Co2B in I4/mcm; MS2; site-resolved spin magnetic moment of Co: 1.31 μB; vs experimental value: ordered moment = 0.76 μB (tetragonal I4/mcm, for Co, magnetization)
tetragonal BiOBr in P4/nmm; DFT-PBE (remark: it relaxed far from the starting structure); enthalpy of formation: -1.12 eV atom⁻¹; vs experimental value: formation enthalpy = -1.03 eV/atom
Pb4FeSb6S14 in P21/c; r2SCAN+rVV10 (remark: in its own antiferromagnetic order); net spin moment: 0.00 Bohr magnetons per atom
CuV2S4 in Fd-3m; revTPSS; volume per atom: 16.8 A^3/atom
cotunnite-type lead bromide in #62; DFT-r2SCAN; volume per atom: 31.6 A^3/atom; vs experimental value: volume = 30.32 Å³/atom (diffraction)
SmPd2Al3 in P6/mmm; PBE+D3; P-wave velocity: 5.48 km s⁻¹; transverse sound velocity: 3.09 km s⁻¹; Debye temperature θ_D: 394 K
Sc2Al in P63/mmc; RPBE; volume per atom: 22.0 A^3/atom
dolomite calcium magnesium carbonate; optB86b-vdW; bulk modulus: 96 GPa; vs experimental value: bulk modulus = 94 GPa (single crystal, single-crystal X-ray compression)
CaZn2 in #74; SCAN; enthalpy of formation: -0.35 eV atom⁻¹; vs experimental value: formation enthalpy = -22.5 kcal/mol (298 K)
vanadium(III) chloride in #148; r2SCAN-L; lattice parameter along the a axis: 6.030 Å; length of lattice vector c: 17.790 Å; vs experimental value: a = 6.02, c = 17.38 Å (DO5)
ZrGeTe4 in Cmc21; LAK; volume per atom: 33.6 A^3/atom; vs experimental value: volume = 29.04 Å³/atom (150 K, diffraction)
titanite-type CaSi2O5 in #15; DFT-r2SCAN; enthalpy of formation: -3.12 eV atom⁻¹; vs experimental value: CaSi2O5 (P-1): formation enthalpy = -2483 kJ/mol, or -3.217 eV per atom (by high-temperature oxide melt calorimetry)
CrB-type scandium monosilicide; HSEsol; volume per atom: 17.6 A^3/atom
Pb2Nb2O3(SeO3)4 in #15; optB88-vdW; volume per atom: 15.8 A^3/atom; vs experimental value: volume = 15.45 Å³/atom (293 K, diffraction)
GdCOB in #8; HSEsol; C33: 174 GPa; C44: 30.2 GPa; C66: 54.1 GPa
chalcopyrite copper aluminum ditelluride; r2SCANh; enthalpy of formation: -0.49 eV atom⁻¹